DFT results

Ir2ZnTe4 (Fd-3m) by PET-OMAD-S (machine-learned potential) (remark: without LO-TO splitting) → highest-frequency Γ mode without LO–TO splitting 203 cm^-1
Sn3GeS2Se6 (P3m1), uniaxially strained by -2.4% along [1-100] by rVV10 (remark: without LO-TO splitting) → highest-frequency Γ mode without LO–TO splitting 301 cm^-1
CdCu2GeSSe3 (Cm), at p = 3 GPa by PET-MAD-S 1.6 (machine-learned potential) (remark: without LO-TO splitting) → highest-frequency Γ mode without LO–TO splitting 348 cm^-1
PbAgP (R3m) by DFT (PBEsol) (remark: without LO-TO splitting) → highest-frequency Γ mode without LO–TO splitting 374 cm^-1
Ga2Na2SeTe3 (C2) by SevenNet-l3i5 (machine-learned potential) (remark: without LO-TO splitting) → highest-frequency Γ mode without LO–TO splitting 222 cm^-1
W2Se3Te (P3m1), +3% (0001) biaxial strain by optB88-vdW (remark: without LO-TO splitting) → highest-frequency Γ mode without LO–TO splitting 276 cm^-1
ZnSiBi2 (I-42d) by DFT (PBEsol) (remark: without LO-TO splitting) → highest-frequency Γ mode without LO–TO splitting 301 cm^-1
ZnBeS2 (Pmn2_1) by SevenNet-l3i5 (machine-learned potential) (remark: without LO-TO splitting) → highest-frequency Γ mode without LO–TO splitting 567 cm^-1
W4Se5Te3 (P3m1), uniaxially strained by +3% along [1-100], zero transverse strain by rVV10 (remark: without LO-TO splitting) → highest-frequency Γ mode without LO–TO splitting 274 cm^-1
AlN (R3m) by r2SCAN meta-GGA (remark: without LO-TO splitting) → highest-frequency Γ mode without LO–TO splitting 876 cm^-1 [measured: AlN (F-43m): highest zone-centre phonon = 646 cm⁻¹ (film, infrared spectroscopic ellipsometry)]
Ba2OTe (P4/nmm), +4.5% shear strain between [001] and [100] by r2SCAN meta-GGA (remark: without LO-TO splitting) → highest-frequency Γ mode without LO–TO splitting 372 cm^-1
PbAg3Ba (I4mm) by HSE06 hybrid DFT (remark: without LO-TO splitting) → highest-frequency Γ mode without LO–TO splitting 136 cm^-1